compound; space group; system; method; calculated band gap [eV]; lab value
NbVMoO8; Cm; -; PBEsol+U; 1.0; -
As2SSe2; C2/m; -; B3PW91; 1.5; As2SSe2 (amorphous): optical gap = 1.62 eV (298 K, photon energy where absorption coefficient is about 8 cm-1, optical transmission)
V2Ti2CN3; Cmmm; -; HSE06; 0.0; -
Al2NP; P-4m2; -2.4% axial strain in the [100] direction; M06-SX; 0.0; -
RuYLa2Ba; P4/mmm; -; HISS+SOC; 0.0; -
KNbO3; P4mm; -; HSE06; 3.0; -
Hf4SrBa3O12; Amm2; (001)-plane biaxial strain: +2.4%; HSE12; 5.6; -
Cu2CdGeSe3Te; Cm; +1% uniaxial strain along [010], other dimensions held; r2SCANh; 0.7; -
beta-AuTi3; -; -; LAK; 0.0; band gap = 0 eV (A15, a metal, no gap)
CdFeCs2C6N6; Fm-3m; at a pressure of 8 GPa; M11; 10.6; -
Ir3Mg; Imm2; (001)-plane biaxial strain: -0.75%; HSE06; 0.0; -
3R-MoSSe; R3m; -0.75% biaxial strain in the (0001) plane; LDA; 0.8; MoSSe (P3m1): optical gap = 1.78 eV (film, 1 layer, 0 K, photoluminescence of the neutral exciton)